Q: What does r²SCAN give for PtAu4 in R-3m?
A: The transport spin polarization (negative if minority spins dominate) is 0.00 %, the min. plasma freq. over all directions is 6.79 eV, the largest principal value of the plasma frequency tensor is 7.65 eV, the resistivity–MFP product is 9.3 10⁻¹⁶ Ω m², the minimum ρλ over the transport axes is 8.4 10⁻¹⁶ Ω m² and the resistivity–mean free path product along the least favorable axis is 12.0 10⁻¹⁶ Ω m².

Task: estimate the r²SCAN result for PdScTe in F-43m.
Answer: shear modulus of elasticity 12 GPa and E 36 GPa

Task: estimate the r²SCAN result for BaPb2 in P63/mmc.
Answer: shear modulus of elasticity 12 GPa and E 31 GPa

Task: estimate the r²SCAN result for Pd3CuZn5 in C2/m.
Answer: ΔHf -0.42 eV/atom

Q: What does r²SCAN give for FeCoB2 in I-4m2?
A: The highest magnetic moment on any atom is 1.99 Bohr magnetons, the saturation magnetization is 0.69 T, the unsigned degree of spin polarisation at EF is 39 % and the energy change from FM to the most stable non-FM ordering is 6 meV per magnetic atom.

Q: What does r²SCAN give for Ba2VN3 in Cmce?
A: The density ρ is 5.51 g/cm³, the energy relative to competing phases is -181 meV/atom and the atomisation energy per atom is 5.14 eV/atom.

Task: estimate the r²SCAN result for Mg2AlSiB4 in P-6m2.
Answer: average volume per atom 11.0 A^3/atom

Q: What does r²SCAN give for ZnGa2SnP4 in I-42m (temperature: 300)?
A: The κL along c at room temperature (r2SCAN-BTE) is 48.27 W m-1 K-1.

Task: estimate the Boltzmann equation in PET-MAD, on a structure that the potential relaxed and DFT didn't result for CdAl2SnP4 in P-4 (temperature: 300).
Answer: average phonon thermal conductivity at room temperature from Boltzmann transport with an ML potential 12.64 W m-1 K-1, maximum directional lattice thermal conductivity κ_lat at room temperature (BTE with MLIP force constants) 14.87 W m-1 K-1, MLIP-BTE phonon thermal conductivity at room temperature, minimised over all directions 8.18 W m-1 K-1, anisotropy factor κ_lat(max)/κ_lat(min) at room temperature from the BTE with MLIP force constants 1.82, κL,avg (300 K, isotopically pure, BTE, MLIP) 13.00 W m-1 K-1 and MLIP-BTE average phonon linewidth normalized by frequency at room temperature 0.51 %

Task: estimate the r²SCAN+rVV10 result for WBSe3 in P-3m1.
Answer: shear modulus of elasticity 36 GPa and E 88 GPa

Task: estimate the r²SCAN+U result for Pb4Bi3Fe2Cr3O16 in C2.
Answer: density ρ 7.87 g/cm³ and energy relative to competing phases 86 meV/atom

Q: What does Boltzmann equation in PET-MAD, on a structure that the potential relaxed and DFT didn't give for Ga4SnTe9 in P4 (temperature: 300)?
A: The average phonon thermal conductivity at room temperature from Boltzmann transport with an ML potential is 1.62 W m-1 K-1, the maximum directional lattice thermal conductivity κ_lat at room temperature (BTE with MLIP force constants) is 2.21 W m-1 K-1, the MLIP-BTE phonon thermal conductivity at room temperature, minimised over all directions is 1.32 W m-1 K-1, the anisotropy factor κ_lat(max)/κ_lat(min) at room temperature from the BTE with MLIP force constants is 1.67, the κL,avg (300 K, isotopically pure, BTE, MLIP) is 1.64 W m-1 K-1 and the MLIP-BTE average phonon linewidth normalized by frequency at room temperature is 1.61 %.

Task: estimate the a learned potential, on a structure that the potential relaxed and DFT didn't result for CoNi3Be5 in I4mm.
Answer: mean atomic volume of the structure optimised with a machine-learned potential and not with DFT 8.61 A^3/atom, MLFF formation energy E_form of the MLFF-optimised structure without DFT re-optimisation -0.385 eV/atom and MLIP energy above competing phases (MLIP-relaxed structure, no DFT relaxation) 24 meV/atom

Q: What does r²SCAN+rVV10 give for zinc-blende InAs?
A: The aa component of the lattice thermal conductivity tensor at room temperature (BTE with r2SCAN force constants) is 26.81 W m-1 K-1, the r2SCAN lattice thermal conductivity κL in the b direction at room temperature from the phonon Boltzmann equation is 26.81 W m-1 K-1, the κL along c at room temperature (r2SCAN-BTE) is 26.81 W m-1 K-1, the MFP below which phonons contribute 50% of κ_lat at room temperature (r²SCAN, BTE) is 434.8 nm, the isotopically pure average lattice thermal conductivity at room temperature (r2SCAN, BTE) is 26.87 W m-1 K-1 and the four-phonon scattering rate of heat-carrying phonons normalized to their total rate at room temperature (Boltzmann equation, r2SCAN functional) is 24.0 %.
When it is measured, the thermal conductivity is 0.26 W/(cm K), or 26 W/(m K) (300 K) and the thermal conductivity is 27.3 W/(m K) (cubic, 300 K).

Task: estimate the r²SCAN result for hexagonal Nd(OH)3.
Answer: average volume per atom 9.6 A^3/atom

Q: What does PBE0 give for Mg3Nb2O8 in P2/c?
A: The calculated minimum vertical gap between the valence and conduction bands is 5.88 eV, the calculated energy gap including spin-orbit interaction is 5.74 eV, the density ρ is 4.34 g/cm³ and the energy relative to competing phases is 76 meV/atom.

Q: What does strained cells' levels (r²SCAN, without spin-orbit coupling) give for SnGeTe2 in R3m?
A: The CBM deformation potential E_def is 2.5 eV.

Q: What does r²SCAN give for Mg4B6O12S in I-43m?
A: The density ρ is 2.83 g/cm³, the energy relative to competing phases is -10 meV/atom and the atomisation energy per atom is 6.20 eV/atom.

Task: estimate the r²SCAN result for SmLu2Bi3 in P-3m1.
Answer: compression modulus 59 GPa

Task: estimate the HSE result for BePtS in Pca2_1.
Answer: average volume per atom 19.0 A^3/atom

Task: estimate the Boltzmann equation in r²SCAN+rVV10 result for orthorhombic MgGeN2 in Pna21.
Answer: r2SCAN BTE coherent share of κ_lat at room temperature 0.40 %, anisotropy factor κ_lat(max)/κ_lat(min) at room temperature from the BTE with the r2SCAN meta-GGA 1.09, κ_lat along the lowest-conductivity axis (T = 300 K, r2SCAN+rVV10) 63.3 W m-1 K-1, average frequency-normalised phonon linewidth at room temperature (Boltzmann transport, r2SCAN) 0.40 % and κl,avg (300 K, phonon BTE, r2SCAN) 66.37 W m-1 K-1

Q: What does r²SCAN+U, at 300 K with vibrations give for Y2Mo2O7 in I4_1/a?
A: The finite-temperature volume V at room temperature (r²SCAN+U, vibrations included) is 12.56 A^3/atom.
In experiments on Y2Mo2O7 (Fd-3m), the volume is 12.17 Å³/atom (diffraction).

Q: What does r²SCAN give for ZnInAlO4 in Cmcm?
A: The aa component of the lattice thermal conductivity tensor at room temperature (BTE with r2SCAN force constants) is 14.29 W m-1 K-1, the r2SCAN lattice thermal conductivity κL in the b direction at room temperature from the phonon Boltzmann equation is 16.20 W m-1 K-1, the κL along c at room temperature (r2SCAN-BTE) is 20.78 W m-1 K-1, the MFP below which phonons contribute 50% of κ_lat at room temperature (r²SCAN, BTE) is 117.9 nm, the isotopically pure average lattice thermal conductivity at room temperature (r2SCAN, BTE) is 17.36 W m-1 K-1 and the four-phonon scattering rate of heat-carrying phonons normalized to their total rate at room temperature (Boltzmann equation, r2SCAN functional) is 8.0 %.

Q: What does Boltzmann equation in r²SCAN+rVV10 give for KSnSb in P6_3mc?
A: The r2SCAN BTE coherent share of κ_lat at room temperature is 2.86 %, the anisotropy factor κ_lat(max)/κ_lat(min) at room temperature from the BTE with the r2SCAN meta-GGA is 1.70, the 300 K lattice thermal conductivity (LTC) in the lowest-κ direction from r2SCAN Boltzmann transport calculations is 1.61 W m-1 K-1, the average frequency-normalised phonon linewidth at room temperature (Boltzmann transport, r2SCAN) is 2.19 % and the mean phonon thermal conductivity κph at room temperature calculated using r2SCAN with van der Waals corrections is 2.36 W m-1 K-1.